Computed values

PET-OMat-S (machine-learned potential) run on corundum-type vanadium trioxide [R-3c, No. 167], -1.5% [0001] uniaxial strain (remark: doubtful: it relaxed to a cell whose proportions differ from the given one's by over 8%) finished: V/N = 10.7 A^3/atom; vs expt.: unstrained V2O3 (R-3c): volume = 9.86 Å³/atom (diffraction)
PBEsol+D3(BJ) run on anticotunnite disodium sulfide finished: V/N = 19.6 A^3/atom; vs expt.: Na2S (Fm-3m): volume = 23.39 Å³/atom (diffraction)
r2SCAN meta-GGA run on PdNiSi [F-43m] finished: V/N = 14.3 A^3/atom
DFT-LDA run on La2TiBiO6 [P4/mmm] finished: V/N = 14.2 A^3/atom
GFN1-xTB (tight binding) run on TiO2 [P42/nmc], at 8 GPa (remark: doubtful: it relaxed to a cell whose proportions differ from the given one's by over 8%) finished: V/N = 8.9 A^3/atom; vs expt.: TiO2 (P42/mnm) at ambient pressure: volume = 10.39 Å³/atom (diffraction)
PET-OMat-S (machine-learned potential) run on TlInV2O6 [R-3, No. 148], R-3-ordered, unlike-pair fraction 0% finished: V/N = 25.2 A^3/atom
DFT (PBEsol) run on MnZnTe2 [P-4m2], -1.5% biaxial strain in the (001) plane finished: V/N = 28.1 A^3/atom
PET-OMat-S (machine-learned potential) run on KCdSb [P4/nmm, No. 129], biaxial ε∥ = +1%, (001) plane finished: V/N = 33.7 A^3/atom
DFT (PBE) run on InTaO4 (indium tantalate) [Cmmm, No. 65], biaxial ε∥ = -2%, (100) plane finished: V/N = 12.4 A^3/atom; vs expt.: unstrained InTaO4 (P2/c): volume = 11.98 Å³/atom (diffraction)
DFT (PBEsol) run on Sr2SnTiO6 [P4/mmm, No. 123] finished: V/N = 12.7 A^3/atom
DFT (PBE) run on InGaAlSb3 [P3m1, No. 156] finished: V/N = 32.2 A^3/atom
r2SCAN meta-GGA run on Pb2ZrTiO6 (PZT 50/50) [P4mm, No. 99] finished: V/N = 13.6 A^3/atom
SevenNet-l3i5 (machine-learned potential) run on CoPtGe2Si2 [R-3m, No. 166] finished: V/N = 15.4 A^3/atom
SevenNet-l3i5 (machine-learned potential) run on CdPtH6 [R-3, No. 148] finished: V/N = 10.4 A^3/atom
DFT-LDA run on HfTi2Mo3N6 [P3m1, No. 156] finished: V/N = 9.8 A^3/atom
DFT (PBE) run on TaNbN2 [P4/mmm, No. 123] finished: V/N = 10.8 A^3/atom
PET-OMat-S (machine-learned potential) run on high-temperature clinoenstatite (MgSiO3) [C2/c], +1% biaxial strain in the (010) plane finished: V/N = 10.6 A^3/atom; vs expt.: unstrained MgSiO3 (Pbca): volume = 10.43 Å³/atom (diffraction)
DFT (PBEsol) run on NbTi3O8 [P2/m, No. 10] finished: V/N = 10.6 A^3/atom
MACE-MPA-0 (machine-learned potential) run on Rh3Al4 [Cm, No. 8] finished: V/N = 15.0 A^3/atom
DFT (PBEsol) run on Ge2SnS2Se [Imm2, No. 44] finished: V/N = 21.6 A^3/atom
MACE-MPA-0 (machine-learned potential) run on HfTa3Nb2N6 [P3m1] finished: V/N = 11.1 A^3/atom
rev-vdW-DF2 run on ZrTiGe2 [R-3m, No. 166], -0.8% [0001] uniaxial strain finished: V/N = 19.0 A^3/atom
GFN1-xTB (tight binding) run on SiSn [F-43m] finished: V/N = 27.5 A^3/atom
PBE+D3(BJ) run on HfSn3S8 [P-4m2], at 4.5 GPa finished: V/N = 20.7 A^3/atom